Computed values

| formula | symmetry | expt. | method | bulk elastic modulus [GPa] |
|---|---|---|---|---|
| 6H-BaFeO3 | P63/mmc | BaFeO3 (Pm-3m): bulk modulus = 120 GPa (powder X-ray diffraction in a diamond-anvil cell to 50 GPa) | r2SCAN | 143 |